Task: estimate the GGA-PBEsol result for UTi in Pmma.
Answer: volume 17.4 Å³ per atom

Task: estimate the r²SCAN result for B2 Ba1 O6 Zr1 in R-3c.
Answer: volume 13.2 Å³ per atom
As measured, B2 Ba1 O6 Zr1 (R3c) has a volume of 13.07 Å³/atom (diffraction).

Task: estimate the r2SCAN+rVV10 result for ScPtGe2As5 in P1.
Answer: volume 21.7 Å³ per atom

Q: What does r²SCAN give for Be1 Ca2 O3 in Cmcm?
A: The volume is 11.9 Å³ per atom.

Task: estimate the r2SCAN+U result for Ge1 Hf2 O6 in P212121.
Answer: volume 10.9 Å³ per atom

Task: estimate the r²SCAN result for B1 F8 Ta1 in P212121.
Answer: volume 13.8 Å³ per atom

Task: estimate the r2SCAN+rVV10 result for Hg2PoS in F-43m.
Answer: volume 31.5 Å³ per atom

Q: What does r²SCAN give for H1 O6 Rh3 in Pmn21?
A: The volume is 9.5 Å³ per atom.